Simulation summary

compound	symmetry	functional	remark	cell volume per atom [Å³ per atom]	observed
cubic CsPbBr3	Pm-3m	HSE06	-	42.4	volume 40.45 Å³/atom (diffraction)
RbLiSnCl6	P312	HSE06	-	30.6	-
Co5WTa6	Immm, no. 71	MACE-MPA-0 (machine-learned potential)	not the ground state	14.8	-
GaTi2C	R-3m, no. 166	r²SCAN+SOC	-	13.6	-
Pt2Te3Se	Pmc21	PBEsol	-	23.3	-
FeB	Cmcm, no. 63	HSE06	doubtful	8.8	FeB (Pnma): volume 8.23 Å³/atom (300 K, diffraction)
V3B2	P4/mbm, no. 127	PET-OMat-S (machine-learned potential)	-	9.9	volume 10.02 Å³/atom (diffraction)
V2Mo13	P-1	r2SCAN	-	15.3	-
Ni5SnSe2	I4/mmm	r²SCAN+rVV10	-	15.1	-
SnAgFrCl6	P312, no. 149	HISS	-	35.6	-
lithiotantite (Ta3LiO8)	-	SevenNet-0+D3(BJ) (machine-learned potential)	-	11.5	Ta3LiO8 (C2/c): volume 11.41 Å³/atom (diffraction)
CuNiTi4	P4/mmm, no. 123	r2SCAN	-	14.8	-